tetragonal PrRuSi in P4/nmm
functional: r2SCAN-L
remark: 4f moments left out
density of states within about 0.2 eV of the Fermi energy: 0.733 states/eV per atom
largest on-site spin moment: 0.000 μ_B
experiment: ordered moment = 2.67 μB (for Pr, by neutron diffraction)

tetragonal HfCo₈ in I4/mmm, spin polarisation off
functional: r²SCAN
density of states within about 0.4 eV of the Fermi energy: 2.013 states/eV per atom